r2SCAN+rVV10 gives CsBiO2 [No. 148] a density of 6.60 g/cm³, an energy above competing phases of 84 meV/atom and a cohesive energy of 3.68 eV/atom.

r2SCAN+rVV10 gives ordered InSb0.25P0.75 [No. 215] a volume of 27.6 Å³/atom.

the study of a defect (r2SCAN+rVV10, against HSE06's band edges) gives hydrogen in an interstitial position (H_i) in Mo2SiSe4S2 [No. 7] a defect's formation energy in mid-gap, under the growth that favours it of 1.83 eV.

r²SCAN gives TlGdW2O8(100) [No. 82] a surface energy of 0.51 J/m2.

r²SCAN gives Sc2CoGa [No. 38] an energy of formation of -0.40 eV/atom.

r²SCAN predicts that Mg4NiO5 [Fdd2] has a density of 4.14 g/cm³ and an energy above competing phases of 86 meV/atom.

r²SCAN gives NbB3O7 [No. 35] a calculated band gap of 3.13 eV.

derived from HSE06, and from a hydrogen-like model (on r2SCAN+rVV10's band mass), and from the study of a defect (r2SCAN+rVV10, against HSE06's band edges) predicts that Zr on Al's site in CdAl2SnN4 [Pc] has a formation energy of ionised Zr at the conduction-band bottom of 1.45 eV.

HSE gives KTaMoO6 [No. 9] a net moment of 0.00 μB/atom.

HSE predicts that Ge9Se16F4 [No. 82] has a calculated band gap of 2.55 eV.

HSE gives TlBO3 [No. 62] a calculated least direct gap of 2.57 eV and a calculated band gap with spin-orbit coupling of 2.29 eV.

r2SCAN+rVV10 gives Ra2Pt(0001) [No. 164] a surface energy of 0.24 J/m2.

r²SCAN predicts that defect pyrochlore AgSbO3 has a density of 6.78 g/cm³, an energy above competing phases of -40 meV/atom and a cohesive energy of 3.94 eV/atom.

r²SCAN predicts that ScHfVSiO8 [I-4m2] has a calculated band gap of 2.80 eV.

r²SCAN predicts that NaIr5Zn2Al2As [No. 129] has a volume of 15.1 Å³/atom.

HSE predicts that InB3O5 [No. 19] has a calculated band gap of 1.32 eV.

HSE gives Na3Er4CuPd24O32 [Imm2] a density of 8.58 g/cm³ and an energy above competing phases of 26 meV/atom.

r²SCAN gives Pd2CuAl(221) [No. 225] a work function of 4.50 eV.

GGA-PBEsol predicts that Pb3Ti4O12 [No. 148] has a density of 6.47 g/cm³ and an energy above competing phases of 29 meV/atom.

HSEsol predicts that Ga4SnSb2Te [I-42m] has a volume of 28.5 Å³/atom.

r²SCAN gives BaCoS2 [No. 11] a shear modulus of 26 GPa and a Young's modulus of 66 GPa.

r2SCAN+D4 predicts that Sc4Se3SCl4 [No. 11] has a net moment of 0.00 μB/atom.

r²SCAN gives InN [No. 136] a shear modulus of 47 GPa and a Young's modulus of 126 GPa.

r²SCAN predicts that CaGa2Te4 [I-4] has a net moment of 0.00 μB/atom.

r²SCAN predicts that Ti2Mn3Co [No. 194] has an energy of formation of -0.18 eV/atom.

HSEsol predicts that Al2H6B3C3P5O20 [P21] has a net moment of 0.00 μB/atom.

r²SCAN gives Os2Ga5Si(111) [No. 58] a work function of 4.31 eV.

the study of a defect (r2SCAN, against HSE06's band edges) gives hydrogen in an interstitial position (H_i) in YZnPO [No. 166] a defect's formation energy in mid-gap, under the growth that favours it of 0.76 eV and a formation energy of interstitial H⁺ at the valence-band top of 1.32 eV.

r2SCAN+U predicts that Ti25WO53 [C2] has a density of 4.13 g/cm³ and an energy above competing phases of 34 meV/atom.

r²SCAN predicts that Sc2NiGa [No. 225] has a shear modulus of 42 GPa and a Young's modulus of 111 GPa.

r2SCAN+U gives Sr3Cu3Mn2O4S3 [P2] a volume of 15.8 Å³/atom.

r2SCAN+rVV10 predicts that Y2Si2O7 [No. 2] has a shear modulus of 55 GPa and a Young's modulus of 136 GPa. In the lab, Y2Si2O7 (C2/m) shows a shear modulus of 65 GPa. In the lab, Y2Si2O7 (beta (type C), C2/m) shows a Young's modulus of 188 GPa (ceramic, 300 K, nanoindentation).